Simulation summary

compound & space group & theory & valency of the lanthanide ion within Hubbard-I & ECT (VB → 4f) [eV] \\
\hline
BEu₃O₆ & Cmc2₁, #36 & the Hubbard-I limit (on PBEsol, with multiplets scaled to measurement) & 3 & 3.1 \\
Ca₂EuO₆Sb & R3, #146 & the Hubbard-I limit (on PBEsol, with multiplets scaled to measurement) & 3 & 3.27 \\
Eu₂HfMgO₆ & R3, #146 & the Hubbard-I limit (on PBEsol, with multiplets scaled to measurement) & 3 & 3.1 \\